Simulation summary

1. Dy4Fe13B4 (Cmmm): PBE volume 14 Å³/atom
2. galena (lead monosulfide) (Fm-3m): LDA volume 24 Å³/atom; vs measured: volume = 25.91 Å³/atom (150 K, diffraction)
3. NbMn2Al (Fm-3m): LAK (remark: doubtful) volume 16 Å³/atom
4. CsBa2V3O10 (P4/mmm): PBE+U volume 14 Å³/atom
5. palladinite (palladous oxide): AM05 volume 12 Å³/atom; vs measured: volume = 12.23 Å³/atom (diffraction)
6. ordered Ti0.5Zr0.5N (P4/mmm): rev-vdW-DF2 volume 11 Å³/atom
7. ordered Mg0.5Zn0.5O (Pm), +0.5% (001) biaxial strain: PBE volume 10 Å³/atom
8. GaSBr (Pmmn): LDA volume 22 Å³/atom
9. NiAg (R-3m): EAM (force field) volume 15 Å³/atom
10. ordered KAl1.5Ga1.5 (R3m): PW91 volume 24 Å³/atom
11. TiMo2SiC4 (P3m1), P3m1 order with 20% unlike pairs: r2SCAN volume 12 Å³/atom
12. Y2In3N5 (Immm): PBE volume 14 Å³/atom
13. ordered CdSe0.5Te0.5 (R3m), -2% (0001) biaxial strain: bond-order (force field) volume 30 Å³/atom
14. GdZn2 (P6/mmm), at p = 3 GPa: PET-OMat-S (machine-learned potential) volume 20 Å³/atom
15. Ta3WC2N2 (Cm), +1.2% (100) biaxial strain: PBEsol volume 11 Å³/atom
16. GaBAsSb (R3m): PBE volume 21 Å³/atom
17. SiGe (P2/c), +4.5% biaxial strain in the (001) plane: PET-MAD-S 1.6 (machine-learned potential) volume 18 Å³/atom
18. ordered In0.75Al0.25As (Cm), -1% uniaxial strain parallel to [100]: PBE volume 28 Å³/atom
19. Ta3CN2 (Imm2): PBEsol volume 11 Å³/atom
20. Ag2In (P63/mmc), at p = 10 GPa: PBE volume 18 Å³/atom
21. RuCoNiSi6 (I4mm): SevenNet-0 (machine-learned potential) volume 14 Å³/atom
22. C-type lanthanum sesquioxide: PET-MAD-S 1.6 (machine-learned potential) volume 18 Å³/atom; vs measured: volume = 18.62 Å³/atom (diffraction)
23. bcc molybdenum, at p = 3 GPa: r2SCAN volume 16 Å³/atom; vs measured: Mo (Im-3m) at ambient pressure: volume = 15.58 Å³/atom (diffraction)
24. lithium metaniobate (R3c): LDA volume 10 Å³/atom; vs measured: volume = 10.62 Å³/atom (300 K, diffraction)
25. ZrTi2MoN4 (R3m), at p = 1.5 GPa: CHGNet 0.3.0 (machine-learned potential) volume 10 Å³/atom
26. PbMgSeTe (P3m1), at p = 3 GPa: revTPSS volume 32 Å³/atom
27. CoCu (R-3m): SevenNet-l3i5 (machine-learned potential) volume 11 Å³/atom
28. calcite-type aluminium orthoborate: RPBE volume 8 Å³/atom; vs measured: volume = 7.91 Å³/atom (diffraction)
29. ordered W0.5Mo0.5S2 (R3m), +3% uniaxial strain parallel to [1-100]: GFN1-xTB (tight binding) volume 17 Å³/atom
30. BaAl2 (Fd-3m): PET-OMat-S (machine-learned potential) volume 26 Å³/atom
31. W2Mo (I4/mmm): PBEsol volume 16 Å³/atom
32. Pt3PdSi4 (Pm), +2% (010) biaxial strain: MACE-MPA-0 (machine-learned potential) volume 15 Å³/atom